{"compound": "Ge2TeSe", "space_group": "Cm", "method": "rev-vdW-DF2", "ΔEf [eV/atom]": -0.2}
{"compound": "orthorhombic Ba3LuSb2O9", "space_group": "Immm, orthorhombic", "method": "r2SCAN", "net magnetic moment μ [μB/atom]": 0.0}
{"compound": "zircon-type ZrSiO4", "method": "r2SCAN", "theoretical density [g/cm3]": 4.65, "energy relative to competing phases [meV/atom]": -39, "expt.": "density 4.65 g/cm³ (zircon)"}
{"compound": "tetragonal Cd3Se", "space_group": "P4/mmm, tetragonal", "method": "r2SCAN", "net magnetic moment μ [μB/atom]": 0.0}
{"compound": "orthorhombic SbTeBr", "space_group": "Pnma, orthorhombic", "method": "r2SCAN+rVV10", "theoretical density [g/cm3]": 5.56, "energy relative to competing phases [meV/atom]": 10, "E_coh per atom [eV/atom]": 2.64}
{"compound": "3R-ZrCl2", "space_group": "R3m", "method": "r2SCAN", "VB1–VB2 splitting at the VBM [eV]": 3.00, "minimum interband spacing to the next-higher band over near-edge electron states [eV]": 0.55, "minimum energy spacing between the highest and second-highest valence bands near the band edge [eV]": 3.00, "mean m* of the heavier charge carrier (r²SCAN) [m_e]": 0.84, "contrast between the preferred directions of electrons and holes with the r2SCAN functional": 8.7}
{"compound": "BaCaPd", "space_group": "Pnma", "method": "r2SCAN", "theoretical density [g/cm3]": 4.86, "E_coh per atom [eV/atom]": 3.20, "density of states at the Fermi energy [per eV per atom]": 0.393}
{"compound": "orthorhombic Au4PbSb3", "space_group": "Imm2, orthorhombic", "method": "r2SCAN", "average volume per atom [A^3/atom]": 24}
{"compound": "trigonal Tb3ZnTl2", "space_group": "P-3m1, trigonal", "method": "a learned potential, Reuss's bound at 300 K, on a structure that the potential relaxed and DFT didn't", "Reuss-averaged bulk modulus BR at 300 K (ML potential) [GPa]": 65.8}
{"compound": "cubic Mg2PdGa", "space_group": "Fm-3m, cubic", "method": "PBEsol", "theoretical density [g/cm3]": 5.59, "density of states at the Fermi energy [per eV per atom]": 0.32}
{"compound": "zinc-blende copper monobromide", "method": "r2SCAN+D4", "average volume per atom [A^3/atom]": 22, "expt.": "volume 23.09 Å³/atom (diffraction)"}
{"compound": "monoclinic HgCdSiTe4", "space_group": "Pc, monoclinic", "method": "at 0 K, r2SCAN+rVV10", "largest linear electro-optic coefficient at constant strain [pm/V]": 9.07, "clamped Pockels figure of merit n³r maximised over direction [pm/V]": 268.3, "highest ratio of constant-strain n³r to relative permittivity along the field [pm/V]": 20.10}
{"compound": "K2PtTe", "space_group": "Cmcm", "method": "r2SCAN+rVV10", "remark": "without LO-TO splitting", "highest Γ-point phonon frequency [1/cm]": 184}
{"compound": "InRhO3", "space_group": "Pnma", "method": "r2SCAN", "calculated direct gap Eg^dir [eV]": 0.92}
{"compound": "cubic ScIr3B", "space_group": "Pm-3m, cubic", "system": "compare: mixture", "method": "RPBE against the same mixture", "E_RPBE(compound) − E_RPBE(competing-phase mixture) [meV/atom]": 70}
{"compound": "orthorhombic Na4Ag2Se3", "space_group": "Immm, orthorhombic", "method": "HSE06", "ΔEf [eV/atom]": -0.9}
{"compound": "triclinic SnWO3F2", "space_group": "P1, triclinic", "method": "HSE06", "calculated direct gap Eg^dir [eV]": 3.63}
{"compound": "C15 LaPt2", "space_group": "Fd-3m, cubic", "method": "phonons alone in PBEsol, at 300 K", "300 K mean free path of conduction electrons [nm]": 9.4}
{"compound": "orthorhombic RbAcZr2O6", "space_group": "Pmn21, orthorhombic", "method": "r2SCAN", "ΔEf [eV/atom]": -3.4}
{"compound": "monoclinic Rb2TeI2Cl4", "space_group": "C2/m, monoclinic", "method": "r2SCAN", "theoretical density [g/cm3]": 3.51, "energy relative to competing phases [meV/atom]": 13, "E_coh per atom [eV/atom]": 2.55}
{"compound": "rhombohedral Hg(CNO)2", "space_group": "R-3m, rhombohedral", "method": "HSE06", "calculated E_gap [eV]": 5.0}
{"compound": "monoclinic SrAl4O7 (strontium dialuminate)", "space_group": "C2/c, monoclinic", "method": "r2SCAN", "electronic part of the relative permittivity at the r²SCAN level": 2.66}
{"compound": "trigonal Sr2TeCl2", "space_group": "P-3m1, trigonal", "method": "r2SCAN+rVV10", "maximum phonon frequency ω_max at the Gamma point (no NAC) [1/cm]": 186, "frequency ω of the phonon with the highest Raman intensity [1/cm]": 135, "Raman efficiency of the most intense line above 50 cm⁻¹ [10⁻⁹ per cm and steradian]": 121.3, "total Raman efficiency S_tot for shifts above 50 cm⁻¹ without LO lines [10⁻⁹ per cm and steradian]": 189.3, "area of the most intense Raman band as a percentage of the total spectral area [%]": 64}
{"compound": "tetragonal WSi2", "space_group": "I4/mmm", "method": "r2SCAN", "minimum eigenvalue of the electron-phonon resistivity tensor ρe-ph at 300 K [μΩ cm]": 8.19, "resistivity anisotropy ρ_max/ρ_min": 1.46, "Ziman resistivity ρe-ph at T = 77 K (r²SCAN) [μΩ cm]": 0.98, "phonon-limited (1/ρ)(dρ/dT) at T = 300 K from r2SCAN [% per K]": 0.41, "r2SCAN Drude scattering time τ at 300 K [fs]": 63.8, "intraband plasma energy at the r2SCAN level [eV]": 2.72, "expt.": "plasma energy 1.7 eV (in the basal plane, optical)"}